LiAlI$_{4}$ [I$\bar{4}$, tetragonal]; r2SCAN+rVV10, for one domain at 0 K; magnitude of the longitudinal piezoelectric coefficient d$_{33}$ along c 0.0 pC/N
La3Se4 [I-43d]; r2SCAN+rVV10; formation energy from the elements -2.33 eV atom⁻¹; vs experiment: formation enthalpy -1340 kJ/mol, or -1.984 eV/atom (298 K)
Mg2InS2Br3 [C2/m]; r2SCAN meta-GGA; V/N 27.2 A^3/atom
CaAuZnP$_{2}$ [P3m1, trigonal]; DFT (PBEsol); magnetic moment 0.00 μB/atom
Pd$_{7}$Te$_{4}$ [P$\bar{4}$3m, cubic]; r2SCAN meta-GGA; formation energy from the elements -0.23 eV atom⁻¹
FeBe$_{3}$ [P6$_{3}$/mmc, hexagonal]; r2SCAN meta-GGA; calculated density 4.02 g cm⁻³; cohesive energy 4.11 eV atom⁻¹; density of states at the Fermi level 0.204 per eV per atom
Li$_{2}$VO$_{2}$N [Cmc2$_{1}$, orthorhombic]; the Bethe-Salpeter equation (on r2SCAN's bands); E$_{b}$^BSE (lowest singlet exciton) 1.044 eV; E(first bright exciton) − E(S$_{1}$) 15 meV; total oscillator strength of the lowest bright exciton 3.58 per nm³; ΔE$_{ST}$ 83.9 meV
RbN4Br [P4/mmm]; r2SCAN+rVV10; computed bandgap energy 2.79 eV
SmTm [Fd$\bar{3}$m, cubic]; PBEsol, at 300 K with vibrations; PBEsol volume at 300 K including vibrational effects 30.15 A^3/atom
RhPS [Pca2$_{1}$, orthorhombic]; r2SCAN, of the electrons alone; real part of the refractive index 3.900; linear birefringence 0.018
K$_{2}$CuAlH$_{6}$ [Fm$\bar{3}$m, cubic]; r2SCAN meta-GGA; V/N 10.9 A^3/atom
Pb6B10O21 [P-1]; r2SCAN meta-GGA; magnetic moment 0.00 μB/atom
NaAlSiSe4 [I222]; r2SCAN+rVV10; calculated density 3.60 g cm⁻³; energy relative to competing phases -21 meV per atom; cohesive energy 3.86 eV atom⁻¹
BaIn$_{2}$Te$_{2}$ [P$\bar{3}$m1, trigonal], element: Ba; PET-MAD, harmonic (on a structure that the potential relaxed and DFT didn't); MLIP-predicted lowest ω$_{opt}$(Γ) (< 0 if imaginary) 38 1/cm; MLIP highest zone-center phonon frequency without the non-analytical correction 119 1/cm; lowest cell-doubling zone-boundary phonon frequency (MLIP, imaginary modes shown as negative) 12 1/cm; frequency of the most unstable phonon mode with a machine-learned interatomic potential (negative, or 0 if all modes are stable) 0 1/cm; maximum phonon frequency (machine-learning potential) 135 1/cm; average phonon frequency from a machine-learning interatomic potential 73 1/cm
TiNb$_{2}$B$_{4}$C [R$\bar{3}$m, rhombohedral]; r2SCAN meta-GGA; maximum zone-center phonon frequency without the nonanalytic correction 840 1/cm; lowest optical phonon frequency 163 1/cm; root-mean-square vibrational frequency 508 1/cm
PrPd5Zn2 [I4/mmm]; r2SCAN meta-GGA; phonon-limited resistivity at 300 K along the most conductive direction (r2SCAN) 16.37 μΩ-cm; r2SCAN electrical resistivity anisotropy ratio (max/min) 1.1; Ziman resistivity ρ$_{e}$-ph at T = 77 K (r²SCAN) 3.30 μΩ-cm; r2SCAN phonon-limited TCR at 300 K 0.35 % per K; electron transport lifetime τ$_{tr}$ at 300 K (Drude model, r2SCAN) 21.1 fs; intraband plasma energy at the r2SCAN level 3.65 eV